Calculated properties

Task: estimate the DFT-PBEsol result for Fe3GaC (Pm-3m).
Answer: bulk modulus 251 GPa

Task: estimate the DFT-HSE06 result for Na4CuPdF8 (P-1) (+2.4% biaxial strain in the (001) plane, other dimensions held).
Answer: largest spin moment on one atom 0.813 μB

Task: estimate the r2SCAN+rVV10 result for CoNiSi4 (R-3m) (-2.4% biaxial strain in the (0001) plane, other dimensions held).
Answer: density of states within about 0.4 eV of the Fermi level 0.161 states/eV per atom

Task: estimate the MACE-MPA-0 (machine-learned potential) result for WC-type zirconium monotelluride ((0001) in-plane biaxial strain of +0.75%) (remark: without LO-TO splitting).
Answer: top optical phonon 183 cm⁻¹

Task: estimate the DFT-PBEsol result for RbSn2PCl6 (P4/mmm, no. 123) ((100) in-plane biaxial strain of +1.2%).
Answer: volume 30.8 Å³ per atom

Q: What does PBE+D3(BJ) give for ordered In0.375Ga0.625Te0.375Se0.625 (P3m1, no. 156) ((11-20) in-plane biaxial strain of +0.8%)?
A: The lattice constant a is 3.999 Å, the lattice constant c is 33.18 Å, the density is 5.346 g/cm³, the mean distance to the nearest neighbour is 2.592 Å, the shortest distance from Se to its first shell of neighbours is 2.539 Å and the longest distance from Se to its first shell of neighbours is 2.658 Å.

In experiments on BaMg2Sb2 (P-3m1), the density is 4.47 g/cm³ (Al2CaSi2 type, X-ray density) and a = 4.77, c = 8.1 Å (Al2CaSi2 type, X-ray diffraction).
Q: What does DFT-PBE give for BaMg2Sb2 (P-3m1)?
A: The density is 4.316 g/cm³, the mean distance to the nearest neighbour is 3.046 Å, the lattice constant a is 4.819 Å, the lattice constant c is 8.215 Å and the mean distance from the Ba site to its 6 nearest neighbours is 3.549 Å.

In the lab, Te (P3121) shows a = 4.456, c = 5.928 Å (293 K, selected value from a critical compilation) and a density of 6.24 g/cm³ (hexagonal-rhombohedral, metallic).
Task: estimate the DFT-PBE result for t-tellurium.
Answer: lattice constant a 4.490 Å, lattice constant c 5.949 Å, density 6.121 g/cm³ and mean distance to the nearest neighbour 2.885 Å

Task: estimate the PET-OMat-S (machine-learned potential) result for ordered W0.5Mo0.5O3 (P4mm, no. 99) ((001) in-plane biaxial strain of -2.4%).
Answer: lowest optical phonon at the zone centre (negative if imaginary) -145.6 cm⁻¹

Q: What does GFN1-xTB (tight binding) give for ordered Sn0.375Ge0.0625Si0.5625 (R3m, no. 160)?
A: The bulk modulus is 60 GPa.

When unstrained Cu3Se2 (P-421m) is measured, the volume is 17.54 Å³/atom (diffraction).
Task: estimate the DFT-PBEsol result for umangite (Cu3Se2) ((001) in-plane biaxial strain of +2.25%).
Answer: volume 17.1 Å³ per atom

In the lab, PbF4 (I4/mmm) at ambient pressure shows a volume of 14.48 Å³/atom (diffraction).
Q: What does r2SCAN+D3(BJ) give for PbF4 (I4/mmm) (at 4 GPa)?
A: The volume is 13.1 Å³ per atom.